DFT results

Formula	Symmetry	System	measured	Method	Remark	Result
Ti4Co7Ge6	Im-3m	-	-	LDA	doubtful	mean density of states in a window of roughly ±0.4 eV centred on E_F 0.635 states/eV per atom
MoGeSi	Pmn21	-	-	GGA-PBE	-	mean density of states in a window of roughly ±0.4 eV centred on E_F 0.129 states/eV per atom
Si3CGe2	P3m1, no. 156	P_Ge defect (site 2 of 2), 25% P	-	GFN1-xTB (tight binding)	-	mean density of states in a window of roughly ±0.4 eV centred on E_F 0.242 states/eV per atom
TiN (titanium mononitride)	P63/mmc, no. 194	O_N defect, 1 in 18	-	GGA-PBE	-	mean density of states in a window of roughly ±0.4 eV centred on E_F 0.405 states/eV per atom
ordered Ta0.5Nb0.5Te0.5Se3.5	P1, no. 1	-	-	GGA-PBEsol	-	mean density of states in a window of roughly ±0.4 eV centred on E_F 0.284 states/eV per atom; ΔH_mix relative to TaNbTe8 (P422) and TaNbSe8 (P422) 2.706 meV per atom
IrCo	P4/nmm, no. 129	Mn_Ir defect (next to 4 Co and 8 Ir), 25% Mn	-	GGA-PBE	-	mean density of states in a window of roughly ±0.4 eV centred on E_F 1.257 states/eV per atom; degree of spin polarisation around E_F -31.17 %; total spin moment m_s of the cell 9.366 μ_B; max. atomic spin moment m_s 2.693 μ_B
O'3-sodium nickelate	C2/m, no. 12	-	-	GGA-PBEsol	doubtful	mean density of states in a window of roughly ±0.4 eV centred on E_F 0.301 states/eV per atom
NbTa5C3	Cm, no. 8	substitutional vanadium impurity at the tantalum site (site 1 of 5), 10% V	-	GGA-PBEsol	-	mean density of states in a window of roughly ±0.4 eV centred on E_F 0.353 states/eV per atom
Nb (niobium metal)	-	-	plasma energy 7.91 eV (from infrared Drude fit, optical), product of resistivity and mean free path 3.72 10⁻¹⁶ Ω m² (the material constant of Mayadas et al.)	GGA-PBEsol	-	mean density of states in a window of roughly ±0.4 eV centred on E_F 1.373 states/eV per atom; direction-averaged ω_p 9.121 eV; bulk resistivity × MFP, directional mean 3.954 10⁻¹⁶ Ω m²
TiSnS2Se2	P2/m	Nb substituting for Sn, 1 in 4	-	rev-vdW-DF2	-	mean density of states in a window of roughly ±0.4 eV centred on E_F 0.329 states/eV per atom
fcc Ir	Fm-3m	neutral Ir interstitial, 27-atom cell	-	GGA-PBEsol	-	mean density of states in a window of roughly ±0.4 eV centred on E_F 0.902 states/eV per atom
Ni20Mg3B6	Fm-3m, no. 225	neutral Mg_Ni defect (3-fold site), 29-atom cell	-	r²SCAN	-	mean density of states in a window of roughly ±0.4 eV centred on E_F 0.607 states/eV per atom
δ-molybdenum mononitride	P63mc, no. 186	In_Mo defect (site 2 of 2), 1 in 16	-	LDA	-	mean density of states in a window of roughly ±0.4 eV centred on E_F 0.444 states/eV per atom
Mg2SnCdSe4	P4/mmm	-	-	GGA-PBEsol	-	mean density of states in a window of roughly ±0.4 eV centred on E_F 0.113 states/eV per atom
Mg6O4SeS	P-3m1, no. 164	Br_S defect, 1 in 4	-	GGA-PBEsol	-	mean density of states in a window of roughly ±0.4 eV centred on E_F 0.050 states/eV per atom
WMoCuAl5	P4/mmm	neutral Cu vacancy, 32-atom cell	-	GGA-PBE	-	mean density of states in a window of roughly ±0.4 eV centred on E_F 0.209 states/eV per atom
Pt4NiY	Cmmm, no. 65	-	-	vdW-DF-cx	-	mean density of states in a window of roughly ±0.4 eV centred on E_F 0.801 states/eV per atom
aurostibite (gold diantimonide)	-	Zn_Au defect, 12.5% Zn	-	GGA-PBE	-	mean density of states in a window of roughly ±0.4 eV centred on E_F 0.416 states/eV per atom
MoWN	I41md, no. 109	-	-	LDA	-	mean density of states in a window of roughly ±0.4 eV centred on E_F 0.601 states/eV per atom
Mo2Nb3TiC3	P3m1, no. 156	substitutional vanadium impurity at the titanium site, 1 in 4	-	GGA-PBE	-	mean density of states in a window of roughly ±0.4 eV centred on E_F 0.516 states/eV per atom
L10 iron platinum	-	under +1.6% of biaxial strain in the (001) plane	FePt (P4/mmm): ordered moment 2.8 μB (for Fe, by neutron diffraction, on a bulk sample)	r²SCAN	-	mean density of states in a window of roughly ±0.4 eV centred on E_F 0.633 states/eV per atom; degree of spin polarisation around E_F -59.70 %; max. atomic spin moment m_s 3.286 μ_B
Al5Zn3	P2/m, no. 10	-	-	GGA-PBEsol	-	mean density of states in a window of roughly ±0.4 eV centred on E_F 0.327 states/eV per atom
Al3Ba3SiGe2	R32, no. 155	Zn_Si defect, 1 in 4	-	GGA-PBE	-	mean density of states in a window of roughly ±0.4 eV centred on E_F 0.526 states/eV per atom
EuBaSi4	P-3m1, no. 164	neutral Vac_Ba defect, 24-atom cell	-	GGA-PBE	-	mean density of states in a window of roughly ±0.4 eV centred on E_F 0.836 states/eV per atom; degree of spin polarisation around E_F 52.78 %; max. atomic spin moment m_s 6.671 μ_B